Simulation summary

Task: estimate the HLE17 result for SnBi2ZrO6 (R3).
Answer: calculated band gap Eg 2.51 eV

Q: What does LDA give for SnS2 (P42/nmc)?
A: The G_VRH is 17.39 GPa, the Young's modulus (Voigt–Reuss–Hill average) is 45.13 GPa, the C11 is 111.9 GPa, the C12 is 10.56 GPa and the C13 is 24.90 GPa.

Task: estimate the SevenNet-0 (machine-learned potential) result for tetragonal Co2NbRu (I4/mmm) (remark: doubtful: it relaxed to a cell whose proportions differ from the given one's by over 8%).
Answer: ΔHf -0.10 eV atom⁻¹

Task: estimate the PET-OMat-S (machine-learned potential) result for tetragonal Co4CuV5 (P4/mmm).
Answer: G_VRH 68.00 GPa, Young's modulus (Voigt–Reuss–Hill average) 182.5 GPa, C11 328.8 GPa, C12 105.4 GPa, C13 144.6 GPa and C33 287.7 GPa

Task: estimate the LDA result for cubic AuF6Hf (Fm-3m) (remark: doubtful: it includes the strain energy of another functional's geometry).
Answer: ΔHf -2.72 eV atom⁻¹

Task: estimate the EAM (force field) result for C14 Co2Ta (P63/mmc) (under biaxial strain of +2.4% in the (10-10) plane).
Answer: E_strained − E_unstrained 12.81 meV atom⁻¹ and ⟨σ∥⟩ (tension positive) 6.354 GPa

Q: What does SevenNet-l3i5+D3(BJ) (machine-learned potential) give for tetragonal O5Sr2Y2 (P4/mmm)?
A: The ΔHf is -3.07 eV atom⁻¹.

Task: estimate the r2SCAN result for monoclinic Nb2Se3 (P21/m).
Answer: volume per atom 20.6 Å³ per atom
Experiment gives it a volume of 20.02 Å³/atom (diffraction).

Q: What does WC give for orthorhombic cesium lead bromide?
A: The calculated band gap Eg is 2.75 eV.

Q: What does PBEsol give for rhombohedral O3Y4 (R-3m) (pressure: 4 GPa)?
A: The calculated band gap Eg is 0.00 eV.

Task: estimate the PBEsol result for monoclinic FePSe (P21/c) (under uniaxial strain of +1.5% in the [001] direction).
Answer: calculated band gap Eg 0.24 eV

Task: estimate the optB86b-vdW result for rhombohedral Ru4Ta3Zn (R-3m).
Answer: density of states N(E) averaged over approximately EF ± 0.2 eV 0.572 states/eV per atom

Task: estimate the r2SCAN result for Y3Co (Cmcm) (at 6 GPa).
Answer: a-axis lattice constant 3.617 angstrom, b-axis lattice constant 11.68 angstrom, lattice parameter c 8.985 angstrom, density 5.699 g cm⁻³, average nearest-neighbor distance 2.717 angstrom and avg. NN distance at the Co site (8 neighbors) 2.834 angstrom

Q: What does PBEsol+DMFT give for Ir8Fe (I4/mmm)?
A: The largest local d moment surviving at long times in the paramagnet is 1.012 μ_B, the instantaneous d-shell moment (maximum over sites) is 2.122 μ_B and the mass enhancement m*/m is 1.316.

Task: estimate the LDA result for cubic molybdenum disulfide (Pa-3) (pressure: 2 GPa).
Answer: density of states N(E) averaged over approximately EF ± 0.4 eV 1.030 states/eV per atom and maximum site-projected spin moment 0.733 μ_B

Task: estimate the HSE06 result for chalcopyrite silver aluminum selenide (under uniaxial strain of +1.6% in the [110] direction).
Answer: calculated direct band gap 2.339 eV, 50th-percentile optical transition energy 6.592 eV, E_strained − E_unstrained 1.020 meV atom⁻¹ and uniaxial stress (tension positive) 0.839 GPa
Experimentally, unstrained AgAlSe2 (chalcopyrite, I-42d) has a band gap of 2.55 eV.

Q: What does r2SCAN give for monoclinic As3O10Sn2 (Cm) (in the Sn2P3O10 lattice)?
A: The average nearest-neighbor distance is 1.749 angstrom and the avg. NN distance at the As site (4 neighbors) is 1.706 angstrom.

Task: estimate the optB86b-vdW result for tetragonal ordered Si0.5Ge0.5O2 (I-4).
Answer: ΔHf -2.32 eV atom⁻¹

Task: estimate the r²SCAN+SOC result for monoclinic Fe2OsP4Ru (Pm) (remark: doubtful: the run may have ended in a false, metastable or unconverged electronic or spin state).
Answer: density of states N(E) averaged over approximately EF ± 0.2 eV 0.361 states/eV per atom and maximum site-projected spin moment 0.517 μ_B

Task: estimate the HSE06 result for monoclinic Cu4GeS8SiZn2 (C2).
Answer: shortest bond length from S to its first coordination sphere 2.146 angstrom and d_max from S to its first coordination shell 2.375 angstrom

Q: What does r2SCAN give for hexagonal BiLi (P63/mmc) (remark: doubtful)?
A: The density of states N(E) averaged over approximately EF ± 0.2 eV is 0.368 states/eV per atom.

Q: What does PBEsol give for tetragonal silicon disulfide?
A: The me* is 0.50 m0.

Q: What does SCAN give for K2MgCl2Br2 (I4/mmm)?
A: The orientationally averaged effective hole mass (harmonic average) is 1.769 m0.

Q: What does HSE06 give for rhombohedral Au2BaSi (R3m)?
A: The calculated band gap Eg is 0.00 eV.